Calculated properties

r2SCAN+D3(BJ) run on ordered GaSe0.5S0.5 [P63mc, hexagonal] finished: hole mass (harmonic mean over directions) = 0.403 m_e
rVV10 run on W2Mo2Te5SSe2 [Cm, monoclinic], (100)-plane biaxial strain: +2.4% finished: computed smallest direct gap = 0.711 eV
DFT (PBE) run on L12 Ni3Pd finished: elastic constant C44 = 110.8 GPa, largest spin moment on one atom = 0.740 μB, Poisson's ratio (Hill average) = 0.307, longitudinal speed of sound in a polycrystal = 5.517 km/s, transverse speed of sound in a polycrystal = 2.913 km/s, elastic Debye temperature = 422.4 K
DFT (PBEsol) run on Heusler TiCo2Sn finished: mean Fermi velocity = 2.735 10⁵ m/s, largest spin moment on one atom = 1.011 μB; vs expt.: ordered moment 1.03 μB (for Co, Moment per Co)